Simulation summary

Calculations on Sr2BN2I (R-3m) with PBEsol yield a calculated smallest direct gap of 2.958 eV.
With rev-vdW-DF2, we obtain for Hf2S3Se (P3m1) (+1.5% biaxial strain in the (0001) plane) a calculated smallest direct gap of 1.376 eV.
With PBE, we obtain for PbF2 (P212121) a calculated smallest direct gap of 4.373 eV. As measured, PbF2 (CaF2 type, Fm-3m) has a band gap of 5.0 eV (approximate).
Calculations on Sr2PbTiO6 (I4/m) with HSE06 yield a calculated smallest direct gap of 3.112 eV.
Calculations on SnGeSSe (Pm) (+2% biaxial strain in the (001) plane, other dimensions held) with HSE06@PBE yield a calculated smallest direct gap of 1.435 eV.
With HSE06@PBE, we obtain for MgZn₃S₄ (Pmm2) a calculated smallest direct gap of 3.379 eV. Measurements on Zn0.75Mg0.25S (alloy, P63mc) find a band gap of 3.95 eV (film, 300 K, optical transmission).
With HSE06, we obtain for orthorhombic CsAgCl₂ a calculated smallest direct gap of 4.113 eV.
With HSE06+D3(BJ), we obtain for B₃Sb₂As (Imm2) (-0.75% (001) biaxial strain) a calculated smallest direct gap of 1.931 eV.